{"formula": "CdSrO2", "sg": "No. 123", "xc": "CHGNet 0.3.0 (machine-learned potential)", "Hill-averaged shear modulus GH [GPa]": 27.63, "VRH Young's modulus [GPa]": 75.26, "C11 [GPa]": 195.4, "C12 [GPa]": 134.5, "C13 [GPa]": 31.08, "C33 [GPa]": 112.8}
{"formula": "Ge2SSe", "case": "atomically thin sheet, +2% uniaxial strain in its plane, at right angles to a shortest lattice vector", "xc": "GLLB-SC", "calculated Eg^dir [eV]": 1.953}
{"formula": "NiCoRu2", "sg": "No. 225", "case": "at 6 GPa", "xc": "PBEsol", "mean atomic volume [Å3/atom]": 11.8}
{"formula": "HgZnS2", "sg": "P3m1", "case": "-0.5% biaxial strain in the (10-10) plane", "xc": "Stillinger-Weber (force field)", "remark": "without LO-TO splitting", "ω_max(Γ) [cm^-1]": 453}
{"formula": "alpha-lead monoxide", "xc": "r2SCAN+rVV10", "a [angstrom]": 3.991, "c-axis length [angstrom]": 4.989, "crystal density [g/cm3]": 9.328, "average nearest-neighbour interatomic distance [angstrom]": 2.322, "observed": "a = 3.976, c = 5.025 Å (tetragonal), density = 9.334 g/cm³ (litharge, tetragonal, X-ray)"}
{"formula": "CsBiO3", "sg": "Pm-3m", "case": "-2.4% uniaxial strain along [001], other dimensions held", "xc": "revPBE+D3(BJ)", "remark": "doubtful", "near-Fermi-level density of states (DOS, window half-width ≈ 0.2 eV) [states/eV per atom]": 0.545}
{"formula": "Zr2MgO5", "sg": "No. 63", "xc": "PBEsol", "calculated Eg^dir [eV]": 4.422}
{"formula": "zinc blende SiGe", "case": "at 2 GPa", "xc": "GFN1-xTB (tight binding)", "mean atomic volume [Å3/atom]": 22.6}
{"formula": "GeSi4C5", "sg": "No. 82", "xc": "GFN1-xTB (tight binding)", "directionally averaged hole effective mass (harmonic mean) [m₀]": 0.701, "Hill-averaged shear modulus GH [GPa]": 132.0, "VRH Young's modulus [GPa]": 323.5, "C11 [GPa]": 346.6, "C12 [GPa]": 107.0}
{"formula": "fluorite-type MgF2", "sg": "Fm-3m", "xc": "PBEsol", "remark": "without LO-TO splitting", "ω_max(Γ) [cm^-1]": 392, "observed": "MgF2 (rutile, P42/mnm): highest zone-centre phonon = 511.2 cm⁻¹ (single crystal, 300 K, Raman spectroscopy)"}
{"formula": "Al2NTe", "sg": "R-3m", "xc": "PET-OMat-S (machine-learned potential)", "mean atomic volume [Å3/atom]": 15.7}
{"formula": "CrO3 (chromium(VI) oxide)", "sg": "No. 40", "xc": "LDA", "mean atomic volume [Å3/atom]": 12.6, "observed": "volume = 14.71 Å³/atom (diffraction)"}
{"formula": "Al2AsSb", "sg": "No. 160", "case": "+2.4% shear strain between [0001] and [1-100]", "xc": "PBEsol", "calculated energy band gap [eV]": 0.40}
{"formula": "BiSbSeTe2", "sg": "No. 160", "case": "-0.75% biaxial strain in the (0001) plane", "xc": "LDA", "remark": "doubtful: the gap is so narrow that the bands may be crossed or inverted", "calculated energy band gap [eV]": 0.14}
{"formula": "AsSI (arsenic sulfoiodide)", "sg": "No. 62", "case": "+1% biaxial strain in the (001) plane", "xc": "r2SCAN+D3(BJ)", "strain energy per atom [meV per atom]": 0.776, "mean in-plane normal stress in the tension-positive convention [GPa]": 0.490}
{"formula": "IrRe3", "sg": "No. 139", "case": "-2% biaxial strain in the (001) plane", "xc": "r2SCAN", "a [angstrom]": 3.798, "c-axis length [angstrom]": 7.883, "crystal density [g/cm3]": 21.94, "average nearest-neighbour interatomic distance [angstrom]": 2.685, "shortest Ir nearest-neighbour distance [angstrom]": 2.685, "longest Ir bond length in the first coordination shell [angstrom]": 2.737}